Calculated properties

Formula  Space group  Case  Theory  Remark  Result  lab value
Sn<sub>4</sub>Cu<sub>2</sub>Sr<sub>3</sub>  C2/m, no. 12  -  DFT-r2SCAN  -  lattice constant a 12.42 Å; lattice constant b 4.568 Å; lattice constant c 9.252 Å; density 5.527 g/cm³; mean distance to the nearest neighbour 2.835 Å; β of the conventional cell 97.99 °  -
InSnVBr6  P312  Cd substituting for In, 1 in 6  DFT-r2SCAN  -  lattice constant a 7.151 Å; lattice constant c 6.625 Å; mean distance from the doped site to its 6 nearest neighbours 2.870 Å; change in volume per atom -3.612 %  -
HgAg<sub>2</sub>GeS<sub>2</sub>Te<sub>2</sub>  Fmm2, no. 42  (110) face, 15.0 Å thick film  DFT-HSE06  -  ionization energy 5.4 eV  -
YCaSeS  R3m, no. 160  neutral Se vacancy (V<sub>Se</sub>), 28-atom supercell  DFT-r2SCAN  -  mean outward shift of the defect site's first shell of neighbours -0.043 Å; largest shift of a host atom 0.064 Å  -
K2NaCdF6  I4/m, #87  Hg incorporated on the Cd sublattice, 1 in every 4 substituted  DFT (LDA)  -  density of states within about 0.4 eV of the Fermi level 0.546 states/eV per atom  -
RbSbF3Br  P-1  Ge substituting for Sb, 1 in 6  r²SCAN+rVV10  doubtful: the result may have an error that comes from the set-up or the analysis  largest spin moment on one atom 0.176 μB  -
SnSrP<sub>2</sub>O<sub>8</sub>  C2/m, no. 12  As substitutional on P (As<sub>P</sub>), 1/6 substitution  DFT-HSE06  -  computed widest gap near the Fermi level 5.555 eV; computed gap between filled and empty levels 5.555 eV  undoped SnSrP2O8 (phase not stated): optical gap 3.76 eV (UV absorption edge, UV-Vis absorption)
scandium(III) sulfide  Fddd, no. 70  -  r²SCAN+rVV10  -  computed smallest direct gap 1.331 eV  optical gap 2.53 eV (at an unstated temperature, by diffuse reflectance, on a powder)
Cu<sub>2</sub>B<sub>2</sub>SSe<sub>3</sub>  C2, no. 5  As substitutional on S (As<sub>S</sub>), 1/4 substitution  DFT-r2SCAN  -  substitution energy 1.4 eV  -
PdNiPt<sub>2</sub>Ge<sub>2</sub>  P-4m2, no. 115  -  DFT-r2SCAN  -  volume 15 Å³ per atom  -
La2SiO5  P21/c  Lu substituting for La (8-fold site), 1 in 8  r²SCAN+rVV10  -  substitution energy 0.6 eV  -
VNiGa  I4mm  (110) surface, 15.1 Å film  DFT (LDA)  -  work function 4.7 eV  -